| compound | space group | system | theory | remark | result | experimental value |
|---|---|---|---|---|---|---|
| paraelectric lithium niobate | - | - | SCAN | - | m_e* 0.62 m_e | - |
| monoclinic HfCo2NiSi4 | Pm | - | PET-OMat-S (machine-learned potential) | - | compression modulus 158 GPa | - |
| monoclinic SiGe | C2/c | - | LAK | doubtful: it includes the strain energy of another functional's geometry | energy relative to the ordered Pmma structure -4.805 meV per atom | - |
| orthorhombic indium(I) chloride | Cmcm | - | LDA | - | mean atomic volume 26.2 Å^3/atom | InCl (P213): volume 29.56 Å³/atom (diffraction) |
| hexagonal Zr2VC | P6_3/mmc | - | SevenNet-0 (machine-learned potential) | - | Voigt–Reuss–Hill shear modulus 31.94 GPa; Young's modulus E in the Hill approximation 85.99 GPa; second-order elastic constant C11 163.9 GPa; second-order elastic constant C12 80.93 GPa; second-order elastic constant C13 57.46 GPa; second-order elastic constant C33 130.9 GPa | - |
| CsCl-type lithium auride | - | - | GGA-PBE | - | ρ 11.08 g cm⁻³; average nearest-neighbour interatomic distance 2.708 Å; a-axis length 3.127 Å; mean distance between the lithium site and the 8 closest atoms 2.708 Å | - |
| HfSSe | - | nanosheet | rSCAN | doubtful | ionization energy 6.09 eV | - |
| quartz-type beryllium fluoride | P3_121 | shear strain of +0.75% between the [11-20] and [0001] directions | GGA-PBE | doubtful | hole effective mass (harmonic mean over directions) 7.393 m_e | - |
| wurtzite aluminum nitride | P6_3mc | - | r²SCAN+D4 | - | lowest ω_opt(Γ) (< 0 if imaginary) 249.7 cm⁻¹; ⟨ε_∞⟩ 4.189; direction-averaged n(0) 2.047; double refraction (n_e − n_o) 0.047 | electronic permittivity 4.6, refractive index 2.19 (at 589 nm) |
| orthorhombic HfTa3Si4 | Pmmm | at a pressure of 5 GPa | r²SCAN | - | average DOS within approximately ±0.2 eV of the Fermi level 0.367 states/eV per atom | - |
| rock salt scandium nitride | Fm-3m | - | r²SCAN | without LO-TO splitting | highest Γ-point phonon frequency 307 cm⁻¹ | ScN (Fm-3m): highest zone-centre phonon 340.7 cm⁻¹ (film, spectroscopic ellipsometry) |
| wurtzite zinc selenide | P6_3mc | - | PBE+D3(BJ) | - | compression modulus 63 GPa | ZnSe (F-43m): bulk modulus 62.4 GPa |
| LiSbHf2O6 | I-42m | at 4 GPa | GGA-PBEsol | - | ΔV/V -2.303 % | - |
| MoSnS4 | - | nanosheet | LDA | - | work function 5.81 eV | - |
| hexagonal Ti2InC | P6_3/mmc | - | GGA-PBEsol | - | a-axis length 3.108 Å; unit-cell edge length c 14.03 Å; ρ 6.296 g cm⁻³; average nearest-neighbour interatomic distance 2.330 Å; minimum first-shell coordination distance d_min of C 2.107 Å; longest C–neighbour distance in the first coordination sphere 2.107 Å | a = 3.13, c = 14.06 Å (MAX phase), density 6.2 g/cm³ (theoretical density from lattice parameters) |
| tetragonal SrCoNO2 | P4/mmm | ε_[110] = +2.4%, uniaxial | PET-OMat-S (machine-learned potential) | - | mean atomic volume 11.8 Å^3/atom | - |
| cubic lead titanate | - | - | optB88-vdW | - | mean atomic volume 12.5 Å^3/atom | PbTiO3 (P4mm): volume 12.62 Å³/atom (298 K, diffraction) |
| xanthoconite silver thioarsenite | - | [001] axis strained by -3%, remaining dimensions unchanged | mBJ | - | calculated energy gap 2.24 eV | unstrained Ag3AsS3 (R3c): band gap 2.0 eV (approximate) |
| Na2TaNbO6 | Pmm2 | - | SevenNet-l3i5 (machine-learned potential) | - | lowest ω_opt(Γ) (< 0 if imaginary) -45.30 cm⁻¹ | - |
| rhombohedral NbRe3S4Te4 | R3m | - | GGA-PBE | doubtful: it includes the strain energy of another functional's geometry | enthalpy of formation -0.48 eV/atom | - |
| trigonal MoReS2Se2 | P3m1 | - | LDA (VWN) | - | average DOS within approximately ±0.2 eV of the Fermi level 0.468 states/eV per atom | - |
| Mo2S3Se | - | sheet | HSE06@PBE | doubtful | electron affinity (EA) 3.80 eV | - |
| NiAs-type aluminum phosphide | P6_3/mmc | under 2 GPa pressure, NiAs-type starting geometry | rev-vdW-DF2 | - | ρ 3.024 g cm⁻³; average nearest-neighbour interatomic distance 2.515 Å; shortest Al–X distance (X any atom) 2.515 Å | AlP (cubic, F-43m) at ambient pressure: density 2.4 g/cm³ (300 K) |
| monoclinic Ga3Al2BN6 | Cm | - | GGA-PBEsol | - | calculated energy gap 2.95 eV | - |
| orthorhombic Mo2Fe | Fmmm | ε_[001] = +2%, uniaxial | GGA-PBE | - | mean atomic volume 14.6 Å^3/atom | - |
| tetragonal BaSnZr2O6 | P4/mmm | - | GGA-PBEsol | - | a-axis length 4.162 Å; unit-cell edge length c 8.318 Å; ρ 6.159 g cm⁻³; average nearest-neighbour interatomic distance 2.246 Å; minimum first-shell coordination distance d_min of Ba 2.943 Å; longest Ba–neighbour distance in the first coordination sphere 2.956 Å | - |
| trigonal Mo4S3Se5 | P3m1 | P3m1 configuration, 15% heteroatomic pairs | PBE+D3(BJ) | - | mean atomic volume 18.8 Å^3/atom | - |
| W2Ru | P-3m1 | - | PET-OMat-S (machine-learned potential) | - | mean atomic volume 15.6 Å^3/atom | - |
| orthorhombic SnSi3C4 | Amm2 | ε_[100] = -1.6%, uniaxial | SevenNet-l3i5 (machine-learned potential) | without LO-TO splitting | highest Γ-point phonon frequency 810 cm⁻¹ | - |
| monoclinic HfTa2Nb4N7 | Cm | - | GGA-PBE | - | enthalpy of formation -1.11 eV/atom | - |
| monoclinic NaLiV2O6 | C2/c | +2% biaxial strain parallel to (001) | PET-OMat-S (machine-learned potential) | - | strain-induced change in total energy 1.380 meV per atom; average of the two in-plane principal stresses (tension taken as positive) 0.702 GPa | - |
| orthorhombic Ti3ZrSi4 | Pmmm | - | TPSS | - | average DOS within approximately ±0.2 eV of the Fermi level 0.555 states/eV per atom | - |